Computed values

| compound | space group | system | functional | remark | mean atomic volume [Å³ per atom] | experiment |
|---|---|---|---|---|---|---|
| SnGe2 | C2/m | - | r2SCAN | - | 26.7 | - |
| Ag3SbS2Se2 | C2 | - | HSE06 | - | 26.2 | - |
| KAgZn3O4 | Cm | +2.4% (010) biaxial strain | r2SCAN | - | 13.8 | - |
| CdZrZn | P4/nmm | - | r2SCAN+SOC | - | 19.4 | - |
| CBrN | Pmmn | pressurized to 6 GPa | PET-OMat-S+D3(BJ) (machine-learned potential) | - | 16.4 | - |
| HgTa2O6 | Imm2 | - | r2SCAN+rVV10 | - | 13.0 | - |
| ordered Cs1.5Rb0.5TlInTe2 | Pm | - | PBEsol | - | 42.6 | - |
| Ba3Ti2Te6 | I4/mmm | - | HSE06 | - | 37.2 | - |
| Mg2GaSi | Amm2 | -1.5% uniaxial strain along [100] | r2SCAN | - | 19.0 | - |
| Y6Al2CrN3 | C2/m | - | HSEsol | not the ground state | 19.7 | - |
| LaAuSn | F-43m | - | OFR2 | - | 27.3 | - |
| MoNi5 | P-1 | - | MACE-MPA-0 (machine-learned potential) | - | 11.6 | - |
| AgZnInSe3 | P1 | - | PBEsol | - | 25.6 | - |
| ruthenium ditelluride | Pa-3 | - | r2SCAN | - | 22.3 | volume 21.75 Å³/atom (diffraction) |
| K2Ga2GeO6 | C2/m | at 9 GPa | r2SCAN | - | 11.8 | - |
| ordered Ba0.75Sr0.25CuSb | C2/m | - | PBEsol | - | 27.3 | - |
| α-elemental tin | - | +1.5% (001) biaxial strain | r2SCAN | - | 36.0 | unstrained Sn (Fd-3m): volume 34.19 Å³/atom (diffraction) |
| Ga2SiTe | I-42d | - | r2SCAN | - | 25.8 | - |
| aluminium tantalate | C2/m | - | MACE-MPA-0 (machine-learned potential) | - | 12.2 | volume 11.73 Å³/atom (diffraction) |
| WMo2 | Fd-3m | - | PBEsol | - | 15.9 | - |
| Be2ZnHgS4 | P-42m | - | HSE06 | - | 18.2 | - |
| Ni2PdIn | P4/mmm | - | PBEsol | - | 13.6 | - |
| CaNi2Zn2 | I4/mmm | - | HSE06 | - | 16.6 | - |
| InGaSb2 | P-4m2 | 2 + 2 superlattice | SOGGA | - | 31.2 | - |